Calculated properties

formula, space group, system, method, remark, result, experimental value
TaTiSi, P4/nmm, -, MACE-MPA-0 (machine-learned potential), -, formation energy from the elements -0.52 eV atom⁻¹, -
AgI3, R-3m, -, SCAN, -, computed electronic band gap 0.27 eV, -
Mo4Cr3WMn4Si4, P-43m, -, SevenNet-l3i5 (machine-learned potential), without LO-TO splitting, top zone-centre optical mode 386 cm-1, -
Mg2CdZnO4, P3m1, +2.4% isotropic strain within the (0001) plane, HISS, -, average electron effective mass 0.40 m₀, -
Tl3AsS3, R3m, -1.6% isotropic strain within the (0001) plane, SevenNet-0 (machine-learned potential), doubtful: it relaxed to a cell whose proportions differ from the given one's by over 8%, mean atomic volume 29.0 Å³ per atom, unstrained Tl3AsS3 (R3m): volume = 26.41 Å³/atom (diffraction)
InGaSSe, R3m, -0.8% isotropic strain within the (0001) plane, DFT-LDA, -, mean atomic volume 23.9 Å³ per atom, -
Mg2Pd, Fm-3m, -, EAM (force field), -, Voigt–Reuss–Hill shear modulus 5.96 GPa; Young's modulus (Voigt–Reuss–Hill average) 17.14 GPa; stiffness matrix element C11 55.38 GPa; stiffness matrix element C12 41.44 GPa; stiffness matrix element C44 5.36 GPa; polycrystalline Poisson's ratio ν (Hill average) 0.438, -
Sc3Ga2Al3P8, Cmm2, "+1.6% biaxial strain parallel to (001), zero out-of-plane strain", r²SCAN, -, hole eff. mass (directional harmonic avg.) 1.446 m₀; strain energy per atom 5.565 meV per atom; average in-plane stress (σ_xx + σ_yy)/2 (tensile > 0) 2.509 GPa, -